DFT results

When Li2Na2STe (space group #99) is calculated with PBEsol+D3(BJ), the mean atomic volume is 20.8 Å3/atom. When Li2SnF6 (lithium hexafluorostannate) (space group #162) is calculated with PBEsol (remark: without LO-TO splitting), the highest-frequency Γ mode without LO–TO splitting is 550 1/cm. When ZrNbCB (space group #123) is calculated with MACE-MPA-0 (machine-learned potential), the G_H is 156.6 GPa, the Hill-averaged Young's modulus is 387.5 GPa, the c11 is 429.4 GPa, the c12 is 168.9 GPa, the c13 is 115.9 GPa and the c33 is 553.9 GPa. In the lab, CuS (P63/mmc) shows a volume of 17.04 Å³/atom (diffraction). When CuS (copper(II) sulphide) (space group #186) is calculated with r2SCAN+D3(BJ)-ATM, the mean atomic volume is 17.0 Å3/atom. When LaIrSiP (space group #129) is calculated with LDA, the formation energy is -1.19 eV per atom. We ran r2SCAN on KIF2 (space group #194) (-3% biaxial strain in the (10-10) plane) and found that its mean atomic volume is 25.0 Å3/atom. We ran HISS on the beryllium copper aluminum telluride Be2CuAlTe4 (space group #121) (at 4.5 GPa) and found that its calculated E_g^dir is 2.603 eV. We ran r2SCAN on alpha-TiPd (+2.4% biaxial strain in the (100) plane, other dimensions held) and found that its ⟨d_NN⟩ is 2.738 Å, its shortest Pd–neighbor distance in the first coordination shell is 2.738 Å and its distance from palladium to the furthest atom in its first coordination sphere is 2.967 Å. We ran GAM on LiRh2Mg (space group Fm-3m) and found that its B_0 is 87 GPa. We ran mBEEF on MgRhZn (space group Imma) and found that its mean atomic volume is 15.5 Å3/atom. We ran LDA on the Ti-Mo compound Ti5Mo (space group #164) and found that its formation energy is -0.01 eV per atom. We ran TPSS on the cadmium yttrium silicide Cd2YSi2 (space group #139) (remark: doubtful: it includes the strain energy of another functional's geometry) and found that its formation energy is -0.20 eV per atom.